{"compound": "fluorite cadmium fluoride", "method": "DFT-LDA", "effective mass of electrons [m_0]": 0.37, "observed": "electron mass 0.4 m_e"}
{"compound": "Mg2TeSe", "space_group": "Cm", "method": "GLLB-SC", "effective mass of electrons [m_0]": 0.26}
{"compound": "sodium magnesium arsenide (NaMgAs)", "space_group": "P4/nmm", "system": "under biaxial strain of +1% in the (001) plane", "method": "DFT (PBEsol)", "effective mass of electrons [m_0]": 0.11}
{"compound": "zinc-blende aluminum arsenide", "space_group": "F-43m", "system": "under biaxial strain of +1.6% in the (111) plane", "method": "PBE+D3", "effective mass of electrons [m_0]": 0.33, "observed": "unstrained AlAs (F-43m): electron mass 0.71 m_e (low temperature)"}
{"compound": "B2AlAs3", "space_group": "I-4m2", "method": "DFT (PBEsol)", "effective mass of electrons [m_0]": 0.33}
{"compound": "B6P", "space_group": "R-3m", "system": "+1.2% biaxial strain in the (0001) plane", "method": "DFT (PBEsol)", "effective mass of electrons [m_0]": 0.37}
{"compound": "InAlPAs", "space_group": "Pmm2", "system": "-1.5% biaxial strain in the (001) plane, other dimensions held", "method": "r²SCAN+D4", "effective mass of electrons [m_0]": 0.30}
{"compound": "sodium indate", "space_group": "R-3m", "system": "ε = +1% along [0001], all other strain components zero", "method": "DFT-LDA", "effective mass of electrons [m_0]": 0.28}
{"compound": "beryllium zinc sulfide (BeZn2S3)", "space_group": "P3m1", "system": "+3% biaxial strain in (10-10), no Poisson relaxation", "method": "GLLB-SC", "effective mass of electrons [m_0]": 0.24}
{"compound": "Zn2STe", "space_group": "P-4m2", "method": "DFT-LDA", "effective mass of electrons [m_0]": 0.12}
{"compound": "potassium peroxide", "space_group": "P63/mmc", "method": "DFT (PBE)", "effective mass of electrons [m_0]": 0.98}
{"compound": "zinc-blende gallium phosphide", "space_group": "F-43m", "method": "DFT (PBE)", "remark": "doubtful", "effective mass of electrons [m_0]": 0.19, "observed": "electron mass 0.25 m_e (n-type, cyclotron mass, B along [100], pulsed-field cyclotron resonance)"}
{"compound": "SrMg2N2", "space_group": "P-3m1", "system": "+1.6% biaxial strain in the (0001) plane, other dimensions held", "method": "DFT (PBE)", "effective mass of electrons [m_0]": 0.15}
{"compound": "InAl2As2Sb", "space_group": "I-4m2", "method": "RPBE", "effective mass of electrons [m_0]": 0.05}
{"compound": "indium gallium phosphide (In2GaP3)", "space_group": "I-4m2", "system": "at the lattice parameters of In2AlP3", "method": "DFT (PBE)", "effective mass of electrons [m_0]": 0.06}
{"compound": "Cd2SSe", "space_group": "P-4m2", "system": "-2.4% biaxial strain in the (001) plane", "method": "DFT (PBEsol)", "effective mass of electrons [m_0]": 0.07}
{"compound": "calcite CaCO3", "space_group": "R-3c", "system": "at 5 GPa", "method": "r2SCAN meta-GGA", "remark": "doubtful", "effective mass of electrons [m_0]": 2.02}
{"compound": "alpha-LiFeO2-type lithium indium oxide", "system": "under biaxial strain of +2% in the (001) plane", "method": "DFT (PBEsol)", "effective mass of electrons [m_0]": 0.30}
{"compound": "indium aluminum arsenide (In2AlAs3)", "space_group": "I-4m2", "method": "DFT (PBEsol)", "remark": "doubtful: the gap is so narrow that the bands may be inverted", "effective mass of electrons [m_0]": 0.02}
{"compound": "wurtzite zinc sulfide", "method": "DFT (PBEsol)", "effective mass of electrons [m_0]": 0.17, "observed": "electron mass 0.28 m_e (experimental value quoted from Madelung's 1992 compilation)"}
{"compound": "Al2PSb", "space_group": "P-4m2", "system": "uniaxial strain ∥ [001]: -0.75%", "method": "DFT-LDA", "remark": "doubtful", "effective mass of electrons [m_0]": 0.21}
{"compound": "Mg6SbAs3", "space_group": "Cm", "method": "DFT (PBEsol)", "effective mass of electrons [m_0]": 0.24}
{"compound": "TiNiGe half-Heusler", "method": "DFT (PBEsol)", "effective mass of electrons [m_0]": 0.88}
{"compound": "wurtzite zinc oxide", "space_group": "P63mc", "system": "under biaxial strain of -1% in the (0001) plane", "method": "AM05", "effective mass of electrons [m_0]": 0.15, "observed": "unstrained ZnO (wurtzite, P63mc): electron mass 0.24 m_e"}
{"compound": "K2Sb2Al2O7", "space_group": "P-3m1", "method": "rev-vdW-DF2", "effective mass of electrons [m_0]": 0.70}
{"compound": "beta-strontium cyanamide", "system": "under biaxial strain of +1.6% in the (0001) plane", "method": "mBJ", "remark": "doubtful", "effective mass of electrons [m_0]": 0.75}
{"compound": "cubic boron arsenide", "space_group": "F-43m", "system": "under biaxial strain of +3% in the (001) plane", "method": "GFN1-xTB (tight binding)", "effective mass of electrons [m_0]": 0.39}
{"compound": "NaNCO", "space_group": "R3m", "system": "under biaxial strain of +0.5% in the (0001) plane", "method": "r2SCAN meta-GGA", "effective mass of electrons [m_0]": 0.63}
{"compound": "beryllium zinc sulfide (BeZnS2)", "space_group": "P63mc", "method": "revTPSS", "effective mass of electrons [m_0]": 0.40}
{"compound": "alpha-cesium bifluoride", "method": "DFT (PBEsol)", "effective mass of electrons [m_0]": 0.49}
{"compound": "AlB2N3", "space_group": "Cmc21", "method": "DFT (PBEsol)", "effective mass of electrons [m_0]": 0.46}
{"compound": "beryllium mercury sulfide (Be3HgS4)", "space_group": "P-43m", "method": "DFT (PBEsol)", "effective mass of electrons [m_0]": 0.21}